formula  symmetry  system  method  remark  result  lab value
Ga$_{4}$AlSb$_{5}$ (gallium aluminum antimonide)  No. 44  -  MN15-L  -  hole mass (harmonic mean over directions) 0.131 m_e  -
Sc$_{3}$Ir$_{2}$In$_{3}$ intermetallic  No. 189  -  PBEsol  -  density of states within about 0.2 eV of the Fermi level 0.610 states/eV per atom; shear modulus (Hill average) 49.46 GPa; Young's modulus (Hill average) 129.3 GPa; elastic constant C11 185.8 GPa; elastic constant C12 86.17 GPa; elastic constant C13 81.96 GPa  -
Pd$_{2}$AlGa intermetallic  No. 123  -  LDA  without LO-TO splitting  highest zone-center phonon 262 cm⁻¹  -
BaAu$_{3}$Ag$_{2}$ intermetallic  No. 191  -  PBEsol  -  volume 21.3 Å³ per atom  -
CsNaMgSe2  I-4m2  -  LDA  -  lowest optical phonon at the zone centre (negative if imaginary) 52.76 cm⁻¹  -
anatase titanium(IV) oxide  -  +1.5% uniaxial strain along [100], other dimensions held  r2SCAN  -  computed band gap 2.48 eV  unstrained TiO2 (anatase, I41/amd): band gap = 3.2 eV (bulk)
Ti4ZnPd  Cmmm  -  r2SCAN  -  volume 16.1 Å³ per atom  -
MoW2Ru3Ni6  C2/m  -  SevenNet-l3i5 (machine-learned potential)  -  bulk modulus 246 GPa  -
AlB$_{4}$N$_{5}$  No. 44  -1% biaxial strain in the (001) plane  PET-OMat-S+D3(BJ) (machine-learned potential)  -  mean lattice thermal conductivity at 300 K 185.3 W/(m K); mean lattice thermal conductivity at 300 K with a single isotope of each element 210.1 W/(m K)  -
barium silicide  No. 191  -3% biaxial strain in the (11-20) plane  LDA  -  density of states within about 0.2 eV of the Fermi level 0.491 states/eV per atom; mean Fermi velocity 5.426 10⁵ m/s; mean in-plane stress, positive in tension -3.651 GPa  -
TiRuAl4  Amm2  -  LDA  -  volume 14.4 Å³ per atom  -
ZrTiCo$_{2}$Cu$_{2}$In$_{2}$  No. 115  +1.6% biaxial strain in the (110) plane  PBEsol  -  volume 14.9 Å³ per atom  -
sodium metagallate  No. 160  -  PET-OMAD-S (machine-learned potential)  -  volume 10.5 Å³ per atom  NaGaO2 (Pna21): volume = 13.12 Å³/atom (diffraction)
HfScZn2  Fm-3m  -  HSE06  -  lowest optical phonon at the zone centre (negative if imaginary) 146.6 cm⁻¹  -
HfRu$_{2}$Ge (hafnium ruthenium germanide)  No. 225  -  PET-OMAD-S (machine-learned potential)  without LO-TO splitting  highest zone-center phonon 233 cm⁻¹  -
Sb$_{2}$S$_{2}$Te  No. 160  -  PBE0  -  computed smallest direct gap 1.483 eV  -
NaCl-type indium monophosphide  -  -  r2SCAN  doubtful  density of states within about 0.4 eV of the Fermi level 0.491 states/eV per atom  -
LiLuSiCO$_{6}$  No. 146  -  WC  doubtful  electron effective mass 1.20 electron masses  -
molybdenum monoarsenide  No. 129  -  HSE06  -  computed band gap 0.00 eV  -
Mg$_{2}$GaSi (magnesium gallium silicide)  No. 38  -  HSE06  -  lowest optical phonon at the zone centre (negative if imaginary) 130.8 cm⁻¹  -
Ba$_{2}$Au$_{2}$In intermetallic  No. 71  -  WC  -  density of states within about 0.2 eV of the Fermi level 0.695 states/eV per atom  -
InB$_{3}$N$_{4}$  No. 115  -  r²SCAN+D3(BJ)  -  electron effective mass 0.58 electron masses  -
BiSbNb2O8  I-4  -  r²SCAN+D3(BJ)-ATM  -  formation energy -2.23 eV per atom  -
ZrTe2  R-3m  -  optB86b-vdW  -  volume 31.0 Å³ per atom  -